First-principles data

Crystal; Space group; System; Functional; Remark; Result; experiment
Zr5Sb3S; P63/mcm; (10-11) surface; DFT-PBEsol; -; work function Φ 3.77 eV; -
Sc2GaTe; P63/mmc; -; DFT (r2SCAN); -; "density 5.01 g/cc; energy relative to the most stable decomposition products 180 meV per atom; atomization energy per atom 4.14 eV atom⁻¹; DOS(EF) 0.53 per eV per atom"; -
Ba₆SnNb₄O₁₈; R3̄m; -; DFT (r2SCAN); -; "density 6.39 g/cc; energy relative to the most stable decomposition products -5 meV per atom; atomization energy per atom 6.27 eV atom⁻¹"; -
Co₄GaGe₃; R3; -; DFT (r2SCAN); -; magnetic moment per atom 0.38 Bohr magnetons per atom; -
rutile TiO2; P42/mnm; -; G₀W₀@r2SCAN; -; "minimum vertical band gap from one-shot GW with spin-orbit coupling 3.39 eV; calculated energy of the minimum direct gap above Eg in G₀W₀ with SO coupling 0.00 eV"; -
Ca₃Al₂O₆; R3̄c; -; hybrid DFT (HSE06); -; formation energy from the elements -3.07 eV atom⁻¹; Ca3Al2O6 (Pa-3): formation enthalpy -3587.8 kJ/mol (298.15 K)
InO; I4/mmm; -; r2SCAN+rVV10; -; cell volume per atom 18.0 Å³/atom; -
BaAu₃Cd₂; Pnma; -; DFT (r2SCAN); -; formation energy from the elements -0.52 eV atom⁻¹; -
NiPdSn4; P4/mmm; -; DFT (r2SCAN); -; "shear modulus μ 30 GPa; E-modulus 81 GPa"; -
orthorhombic perovskite ScAlO₃; -; -; PBE0; -; cell volume per atom 9.2 Å³/atom; volume 9.30 Å³/atom (283 K, diffraction)
NaLiMgCl4; Imma; -; Boltzmann equation in r2SCAN; -; mean relative phonon linewidth at 300 K (BTE, r2SCAN) 19.45 %; -
AgTa₂Te₄; Pm; -; DFT (r2SCAN); metallic, and in good metals electrons carry most of the heat; "mean sound velocity (Debye average) 1.83 km/s; maximum speed of sound in any direction 3.83 km/s; speed of the slowest acoustic mode in its slowest direction 1.23 km/s; Zac (polycrystalline) 27.8 MRayl; Cahill's glass limit of the phonon thermal conductivity at 300 K 0.40 W/(m·K)"; -